DFT results

Compound & Symmetry & System & experiment & Method & Remark & Highest-frequency Γ mode without LO–TO splitting [cm⁻¹] \\
\hline
MgZn4SeTe4 & R3m, No. 160 & at 1 GPa & - & DFT (r2SCAN) & without LO-TO splitting & 304 \\
Sr3V2O8 & R-3m & - & - & DFT (PBEsol) & without LO-TO splitting & 889 \\
La2GeMoO8 & I-4, No. 82 & +1.6% biaxial strain in the (001) plane & - & DFT (PBEsol) & without LO-TO splitting & 870 \\
CrB & Cmcm, No. 63 & +2.25% shear strain between [001] and [010] & - & DFT-LDA & without LO-TO splitting & 853 \\
BaRhIrSn2 & I-4m2, No. 119 & - & - & DFT (PBEsol) & without LO-TO splitting & 217 \\
Hf2NbC3 & P-3m1 & - & - & PET-OMat-S (machine-learned potential) & without LO-TO splitting & 628 \\
Mg3GaC & Pm-3m, No. 221 & - & - & vdW-DF2 & without LO-TO splitting & 511 \\
4H-ZnS & - & +2.4% uniaxial strain along [11-20] & unstrained ZnS (F-43m): highest zone-centre phonon 277 cm⁻¹ (Raman scattering at room temperature) & DFT (r2SCAN) & without LO-TO splitting & 338 \\
Hf2CrMn3 & R-3m, No. 166 & +0.75% uniaxial strain along [1-100] & - & MACE-MPA-0 (machine-learned potential) & without LO-TO splitting & 339 \\
In6P2As3Sb & P-4m2, No. 115 & - & - & DFT-LDA & without LO-TO splitting & 312 \\
CaAg4P2 & Cmmm, No. 65 & -0.8% biaxial strain in the (001) plane & - & DFT (PBEsol) & without LO-TO splitting & 407 \\
Cr2IrAu5 & I4/mmm, No. 139 & - & - & DFT (r2SCAN) & without LO-TO splitting & 203 \\
FeCo2PdN & P4/mmm, No. 123 & - & - & hybrid DFT (HSE06) & without LO-TO splitting & 687 \\
YScInN3 & P3m1, No. 156 & - & - & DFT (r2SCAN) & without LO-TO splitting & 604 \\
In3YSb2S6 & Cm & - & - & hybrid DFT (HSE06) & without LO-TO splitting & 276 \\
Sr2PtCu & R3m, No. 160 & on the lattice of Sr2NiCu & - & DFT (r2SCAN) & without LO-TO splitting & 243 \\